Calculated properties

MgCaCl4 (P2/m), sheet, 2 layers
functional: LDA
electron affinity: 3.24 eV

ZrTiN2Cl2 (Pmm2), sheet, 2 layers
functional: PBE+D3(BJ)
remark: doubtful
electron affinity: 5.21 eV

zinc-blende copper monochloride(110) surface (F-43m, #216), 5.6 Å film
functional: r²SCAN
electron affinity: 3.72 eV

GeSiCSn(11-20) surface (P3m1, #156), 7.4 Å film
functional: RPBE
electron affinity: 4.14 eV

1T-hafnium(IV) sulfide, 2D sheet, 4 layers
functional: GGA-PBE
electron affinity: 5.32 eV

β-lutetium disilicate(110) surface, 10.6 Å film
functional: GGA-PBEsol
electron affinity: 2.57 eV

hexagonal zinc monoselenide(10-10) surface, 10.3 Å film
functional: HSE06@PBE
electron affinity: 3.57 eV
measured: ZnSe (F-43m): electron affinity 4.09 eV (approximate value)

CdZnSSe(11-20) surface (R3m, #160), 12.0 Å film
functional: PBE+D3(BJ)
electron affinity: 4.12 eV

Al2PAs(11-20) surface (R3m, #160), 4.0 Å film
functional: SCAN
electron affinity: 3.70 eV

Bi2NbVO8 (bismuth niobium vanadium oxide) (I-4m2, #119), (100) surface, 11.1 Å film
functional: GGA-PBEsol
electron affinity: 4.77 eV

Pt2SSe3 (Pm, #6), 2D sheet, 2 layers
functional: r²SCAN
remark: doubtful
electron affinity: 4.56 eV

2H-CuGaO2 (P63/mmc), (10-10) surface, 12.7 Å film
functional: LDA
electron affinity: 4.48 eV

Sc5AlN6 (scandium aluminum nitride) (C2/m, #12), (100) surface, 13.2 Å film
functional: GGA-PBEsol
electron affinity: 3.34 eV

hexagonal indium mononitride(11-20) surface, 8.8 Å film
functional: HSE06
electron affinity: 4.70 eV
measured: InN (P63mc): electron affinity 5.8 eV

Hf3TiS8 (hafnium titanium sulfide) (P2/m, #10), 2D sheet, 2 layers
functional: PBE+D3(BJ)
electron affinity: 5.60 eV

GaAl2As3 (P3m1), (11-20) surface, 4.0 Å film
functional: GGA-PBE
electron affinity: 3.48 eV

R8 Ge (R-3), (10-10) surface, 3.6 Å film, hydrogen-capped
functional: GGA-PBE
electron affinity: 3.24 eV

C (Fd-3m), (111) surface, 6.2 Å film, hydrogen-capped
functional: RPBE
electron affinity: 0.96 eV

GeBiSbTe4 (R3m, #160), 2D sheet, 2 layers
functional: rev-vdW-DF2
remark: doubtful
electron affinity: 4.44 eV

CdSn2Te3 (P-3m1), (10-10) surface, 7.8 Å film
functional: GGA-PBE
electron affinity: 4.09 eV

yttrium monoaluminate (YAlO3), (11-20)-oriented slab, about 8 Å thick (on the ordered crystal's own axes)
functional: BLYP
electron affinity: 2.01 eV

zinc-blende mercury(II) selenide(110) surface (F-43m, #216), 19.9 Å film
functional: PBE+D3(BJ)
electron affinity: 5.19 eV

YZnAsO(100) surface (P4/nmm, #129), 7.9 Å film
functional: HSE06@PBE
electron affinity: 2.48 eV

CaH4CdO4, neutral vacancy on the hydrogen sublattice (site 2 of 2) in a sheet, 20-atom cell
functional: HSE06@PBE
remark: doubtful
electron affinity: 3.37 eV

SnSiO4(010) surface (Cmmm, #65), 6.4 Å film
functional: GGA-PBEsol
electron affinity: 5.94 eV

Sb2Se2Te (R3m, #160), 2D sheet, 2 layers
functional: PBE+D3(BJ)
remark: doubtful
electron affinity: 4.21 eV

2H-aluminum monophosphide(11-20) surface, 15.5 Å film
functional: r²SCAN
electron affinity: 3.74 eV

Sr2ZrTiO6 (strontium zirconium titanium oxide) (I4/m, #87), (100) surface, 8.5 Å film
functional: GGA-PBE
electron affinity: 3.10 eV

MnBi2S2Te2 (R3m, #160), 2D sheet, 1 layer
functional: LDA
remark: doubtful
electron affinity: 3.84 eV

Pb2SnSe3 (lead tin selenide) (I4/mmm, #139), (100) surface, 4.3 Å film
functional: HSE06
electron affinity: 3.17 eV

α-germanium(II) selenide, 2D sheet, 4 layers
functional: HSE06@PBE
electron affinity: 3.50 eV
measured: GeSe (Pnma): electron affinity 4.27 eV (ionisation energy less the band gap)

orthorhombic magnesium silicon nitride(100) surface (Pna2_1, #33), 10.6 Å film
functional: PBE+D3
electron affinity: 2.65 eV